How well do first-principles methods describe CdTiO3 (Pna21)?

Volume
- calculated, LDA: 10.65 Å³/atom
- calculated, PET-OMat-S (machine-learned potential): 11.5 Å³/atom
- calculated, r²SCANh: 10.93 Å³/atom
- calculated, r²SCAN+rVV10: 10.92 Å³/atom
- calculated, PBEsol: 10.96 Å³/atom
- calculated, MACE-MPA-0 (machine-learned potential): 11.49 Å³/atom
- calculated, HSE06: 10.99 Å³/atom
- calculated, HSEsol: 10.67 Å³/atom
- calculated, r2SCAN: 11.04 Å³/atom
- lab: 11.03 Å³/atom (diffraction)